## Ag2 Ge1 Mg1 S4 (I-42m)
DFT-PBEsol results
conduction-band effective mass: 0.16 m_0

## Ba1 Cu2 Ge2 Y1 (P-3m1)
DFT (LDA) results
density of electronic states g(E) within roughly 0.2 eV on either side of the Fermi level: 0.412 states/eV per atom

## As4 Bi1 Ga3 In2 (I-4m2)
DFT-HSE06 results
density of electronic states g(E) within roughly 0.2 eV on either side of the Fermi level: 0.051 states/eV per atom

## Mg1 Pb3 Sn2 Te6 (C2/m), under an applied pressure of 4 GPa
r2SCAN+rVV10 results
average volume per atom: 29.7 A^3/atom

## Ba3Bi2Se6 (R-3m)
DFT-HSE06 results
calculated band gap E<sub>g</sub>: 1.00 eV

## RbInO2 (R-3m)
mTASK results
conduction-band effective mass: 0.37 m_0

## Pd1 S1 Ta1 Te3 (P3m1)
HSE06+D3(BJ) results
lowest q = 0 optical phonon frequency ν<sub>opt</sub> (minus sign if imaginary): 36.19 cm-1

## rock-salt magnesium selenide (Fm-3m), +4.5% equibiaxial strain in (110), other strain components zero
PET-OMAD-S+D3(BJ) (machine-learned potential) results
energy relative to the unstrained structure: 37.07 meV atom⁻¹
mean in-plane normal stress in the tension-positive convention: 6.106 GPa

## Ga1 Na1 Se2 (R-3m), lattice parameters set to InGaSe<sub>2</sub> values
vdW-DF-C09 results
calculated minimum vertical band gap: 0.232 eV

## As2 Cd1 K2 Mg1 (P-4m2)
DFT-PBEsol results
ΔH<sub>f</sub>: -0.55 eV atom⁻¹

## Cu1 Ge1 Ti2 (P4/mmm), lattice parameters set to Ti<sub>2</sub>CuSn values
HSE12s results
calculated band gap E<sub>g</sub>: 0.00 eV

## Ba5SrZrO8 (Immm)
DFT-PBEsol results
bulk modulus B<sub>0</sub>: 83 GPa

## Be2 P3 Sb1 Sn2 (C2)
TPSSh results
calculated band gap E<sub>g</sub>: 0.92 eV

## SnTiGe2Te2 (P4mm)
DFT-HSE06 results
elastic modulus C<sub>33</sub>: 86.85 GPa
elastic modulus C<sub>44</sub>: 10.00 GPa
VRH Poisson's ratio: 0.357
longitudinal wave speed c<sub>L</sub> in a polycrystal: 3.769 km/s
aggregate shear-wave velocity V<sub>S</sub>: 1.775 km/s
Debye temperature from elastic constants: 211.6 K

## Sc1 V10 Zr1 (C2/m)
r2SCAN+SOC results
density of electronic states g(E) within roughly 0.4 eV on either side of the Fermi level: 1.497 states/eV per atom

## Ac1 H6 Rh1 (R-3m), (0001) plane strained biaxially by -3%
sX-LDA results
calculated band gap E<sub>g</sub>: 2.62 eV

## Pd4Cu2InSn (Cmmm)
DFT-PBEsol results
density of electronic states g(E) within roughly 0.4 eV on either side of the Fermi level: 0.311 states/eV per atom
modulus of rigidity (Hill average): 54.38 GPa
VRH Young's modulus: 147.1 GPa
maximum zone-centre vibrational frequency of the computational cell: 218.4 cm-1
enthalpy of mixing ΔH<sub>mix</sub> from the I4/mmm end members Pd<sub>2</sub>CuIn and Pd<sub>2</sub>CuSn: -5.464 meV atom⁻¹
VRH Poisson's ratio: 0.353

## In1 N4 Sc2 Y1 (P4mm), (001) plane strained biaxially by +1.5%
GW (G0W0 from r2SCAN) results
calculated band gap E<sub>g</sub>: 1.43 eV

## Ga2 Ir3 Sr1 (P6/mmm)
DFT-PBEsol results
bulk modulus B<sub>0</sub>: 168 GPa

## Ni1 Rh1 Sc2 (P4/mmm)
r2SCAN-L results
calculated band gap E<sub>g</sub>: 0.00 eV

## Mg2BrI3 (Pm), +3% uniaxial strain along [010]
HSE06+D3 results
cell parameter a: 6.926 Å
b-axis length: 4.207 Å
c lattice constant: 6.988 Å
density ρ: 4.153 g/cm3
mean nearest-neighbor separation: 2.791 Å
minimum first-shell coordination distance d<sub>min</sub> of Mg: 2.676 Å

## discandium trisulfide (Sc<sub>2</sub>S<sub>3</sub>) (C2/c)
DFT-PBEsol results
calculated band gap E<sub>g</sub>: 0.79 eV
observed: Sc2S3 (Fddd): optical gap = 2.53 eV (at an unstated temperature, by diffuse reflectance, on a powder)

## Al2 Se4 Te1 (I4/m), -2% axial strain in the [110] direction
SOGGA results
average volume per atom: 23.9 A^3/atom

## Hf1 Pt2 Se5 Te1 (P3m1), (0001) plane strained biaxially by -2.4%
rVV10 results
lowest q = 0 optical phonon frequency ν<sub>opt</sub> (minus sign if imaginary): 19.38 cm-1

## Cs1 Na1 Sb2 Zn2 (P-3m1)
DFT-PBEsol results
calculated minimum vertical band gap: 0.569 eV

## Ga2 N1 P1 (P3m1), (10-10) plane strained biaxially by +2.4%
WC results
remark: doubtful: the average over energy may be far from the value at the Fermi level itself, and can even change the other way
density of electronic states g(E) within roughly 0.2 eV on either side of the Fermi level: 0.085 states/eV per atom

## δ-Pd<sub>2</sub>Al<sub>3</sub>
DFT-HSE06 results
remark: without LO-TO splitting
highest-frequency Γ mode without LO–TO splitting: 334 cm-1

## Br1 Cl2 Cs3 (Cmcm)
DFT-PBEsol results
bulk modulus B<sub>0</sub>: 13 GPa

## Fe1 Ge2 La1 Mn1 (I-4m2), lattice parameters set to LaMnFeSi<sub>2</sub> values
LAK results
remark: doubtful: a control may not isolate what it is meant to, or may not be quite as described
density of electronic states g(E) within roughly 0.2 eV on either side of the Fermi level: 0.581 states/eV per atom
spin polarization near the Fermi level: -40.61 %
maximum local spin moment: 3.569 μB

## Cr1 F6 Y1 (R-3), (0001) plane strained biaxially by -1.5%
DFT-HSE06 results
remark: doubtful: two programs disagree under PBEsol
c lattice constant: 14.21 Å
lattice strain Δd/d<sub>0</sub> of the (0001) planes: 0.684 %

## Mg2CdZnO4 (P-4m2), +0.5% uniaxial strain along [001]
DFT-r2SCAN results
remark: without LO-TO splitting
highest-frequency Γ mode without LO–TO splitting: 630 cm-1

## α-Sn (Fd-3m), -0.8% uniaxial strain along [001]
PET-OMat-S (machine-learned potential) results
average volume per atom: 36.7 A^3/atom
observed: unstrained Sn (Fd-3m): volume = 34.19 Å³/atom (diffraction)